1. tetragonal ordered ZnS₀.₈Te₀.₂ (space group I4̄): DFT-PBEsol incompressibility 71 GPa
2. rhombohedral Sc₂BaSnO₆ (space group R3): DFT-PBEsol incompressibility 141 GPa
3. monoclinic Na₂NiZnO₄ (space group P2/m): DFT-PBEsol incompressibility 120 GPa
4. orthorhombic TaNbTi (space group Imma): DFT (r2SCAN) incompressibility 163 GPa
5. calcite-type InBO3 (space group R-3c): PET-OMAD-S (machine-learned potential) incompressibility 161 GPa [experiment: bulk modulus = 158 GPa (synchrotron powder XRD in a diamond anvil cell at room temperature)]
6. HfNiC (space group P-62m): DFT-PBEsol incompressibility 257 GPa
7. monoclinic Sc₂MoC₂ (space group C2/c): MACE-MPA-0 (machine-learned potential) incompressibility 147 GPa
8. trigonal Ti₂NbIr₉ (space group P3̄m1): DFT-PBEsol incompressibility 336 GPa
9. tetragonal Y₂Zr₂Ag (space group I4/mmm): DFT-PBEsol incompressibility 74 GPa
10. Cs5CuO2Te (space group P4/mmm): MACE-MPA-0 (machine-learned potential) incompressibility 20 GPa
11. tetragonal Ba₂AlTaO₆ (space group P4/mmm): DFT-PBEsol incompressibility 172 GPa
12. TaMnIr2 (space group I-4m2): PET-OMat-S (machine-learned potential) (remark: not the ground state) incompressibility 216 GPa
13. monoclinic BaCaH₂O₂At₂ (space group Cm): PET-MAD-S 1.6 (machine-learned potential) incompressibility 20 GPa
14. tetragonal LiZn₂GaS₄ (space group I4̄2m): optB88-vdW incompressibility 59 GPa
15. trigonal HgZn₃S₂Te₂ (space group P3m1): SevenNet-l3i5 (machine-learned potential) incompressibility 46 GPa
16. half-Heusler HfPtGe (space group F-43m): DFT-PBEsol incompressibility 164 GPa
17. orthorhombic V₂CrMoPt₈ (space group Fmmm): DFT-PBEsol (remark: not the ground state) incompressibility 278 GPa
18. hexagonal Zr₃IrGa₅ (space group P6̄2m): DFT-PBEsol incompressibility 141 GPa
19. La2CuAl3 (space group Cm): DFT-PBEsol incompressibility 60 GPa
20. monoclinic CsRb₃Pb₄Br₁₂ (space group Pm): DFT-PBEsol incompressibility 16 GPa
21. trigonal AgCu₄Al₃ (space group P3m1): DFT-PBEsol incompressibility 121 GPa
22. rhombohedral LaInSe₂ (space group R3m): PET-OMat-S (machine-learned potential) incompressibility 31 GPa
23. orthorhombic BaCaCu₄In₂ (space group Pmm2): DFT-PBEsol incompressibility 53 GPa
24. orthorhombic HfNbC₂ (space group Pmmn): DFT-PBEsol incompressibility 285 GPa
25. tetragonal BaNi₂Si₂N (space group I4/mmm): vdW-DF3-opt2 incompressibility 123 GPa
26. HfV2AlIn3 (space group Fmm2): DFT-PBEsol incompressibility 121 GPa
27. InAl5As3Bi3 (space group P3m1): DFT-PBEsol incompressibility 52 GPa
28. monoclinic Ta₂VCo₂Ni (space group C2/m): hybrid DFT (HSE06) incompressibility 254 GPa
29. orthorhombic Au₂AgPd₃In₂ (space group C222): DFT (r2SCAN) incompressibility 138 GPa
30. orthorhombic ordered BaSe₀.₂₅Te₀.₇₅ (space group Cmmm): DFT-PBEsol incompressibility 34 GPa
31. tetragonal LiSr₂AgO₄ (space group P4/mmm): SG4 incompressibility 93 GPa
32. cubic HfPdZn₂ (space group F4̄3m): MACE-MPA-0 (machine-learned potential) incompressibility 126 GPa